Simulation summary

At the r2SCAN+D3(BJ) level, GaAl3Sb2As2 (space group Amm2) shows a shear modulus (Hill average) of 38.56 GPa, a Young's modulus (Hill average) of 96.80 GPa, a Poisson's ratio (Hill average) of 0.255, a Vickers hardness (empirical estimate) of 5.822 GPa and a longitudinal speed of sound in a polycrystal of 5.162 km/s. At the PBE level, tetragonal ordered Hf0.5Zr0.5O2 (space group P-4m2) (+2% uniaxial strain along [001]) shows a theoretical smallest direct gap of 4.370 eV. At the optB88-vdW level, orthorhombic InGa3P3Sb (space group Pmm2) shows a theoretical band gap of 0.00 eV. At the PET-OMAD-S+D3(BJ) (machine-learned potential) level, GaAlInP3 (space group P3m1) (P3m1 order with 50% unlike pairs) shows an energy relative to the P3m1 order with 33% unlike pairs of -8.440 meV/atom. At the PET-OMat-S+D3(BJ) (machine-learned potential) level, Cu2Ga2S3Se (space group P1) (C2 order with 50% unlike pairs) shows a volume of 19.2 Å³ per atom. At the GW (G0W0 from PBE) level, hexagonal ordered Ge0.5Si0.5C (space group P-6m2) shows a theoretical smallest direct gap of 2.133 eV. At the r2SCAN level, tetragonal Ag2CoAl (space group P4/mmm) (at 6 GPa) (remark: without LO-TO splitting) shows a top optical phonon of 290 cm⁻¹. According to PET-OMat-S (machine-learned potential), orthorhombic MnRuCo2Ni4 (space group Pmm2) has a bulk modulus of 173 GPa. According to SevenNet-0+D3(BJ) (machine-learned potential), trigonal ordered HgSe0.75Te0.25 (space group P3m1) has a shear modulus (Hill average) of 3.73 GPa, a Young's modulus (Hill average) of 10.88 GPa, an elastic constant C11 of 49.69 GPa, an elastic constant C12 of 44.24 GPa, an elastic constant C13 of 38.56 GPa and an elastic constant C33 of 62.73 GPa. At the PBE+U level, MgV2O5 (space group Cmcm) shows a lattice constant a of 3.722 Å, a lattice constant b of 10.16 Å and a lattice constant c of 11.22 Å. In experiments on it, a = 3.692 Å (X-ray diffraction, on the paper's own axes). At the PBE level, orthorhombic ordered W0.5Mo0.5O3 (space group Cmm2) (+1.5% uniaxial strain along [010]) (remark: doubtful) shows a theoretical smallest direct gap of 1.354 eV. According to SevenNet-l3i5 (machine-learned potential), orthorhombic PbCd2S3 (space group Imm2) has a lowest optical phonon at the zone centre (negative if imaginary) of 26.04 cm⁻¹. According to MACE-MPA-0 (machine-learned potential), rhombohedral Sc2InGaO6 (space group R3) has a lowest optical phonon at the zone centre (negative if imaginary) of 143.9 cm⁻¹. At the PET-OMAD-S+D3(BJ) (machine-learned potential) level, InGaSe2 (space group P-3m1) (+1.2% biaxial strain in the (0001) plane) shows an energy relative to the unstrained cell of 2.083 meV/atom and a mean in-plane stress, positive in tension of 1.082 GPa. At the PBEsol level, trigonal Mg2Zn2SSe3 (space group P3m1) (-0.5% biaxial strain in the (0001) plane) shows a lattice constant a of 4.018 Å, a lattice constant c of 13.28 Å, a density of 4.009 g/cm³, a mean distance to the nearest neighbour of 2.434 Å, a shortest distance from Zn to its first shell of neighbours of 2.322 Å and a longest distance from Zn to its first shell of neighbours of 2.458 Å. According to PBE, hexagonal ZnPbS2 (space group P-6m2) (remark: doubtful) has a mean electron mass of 0.24 electron masses.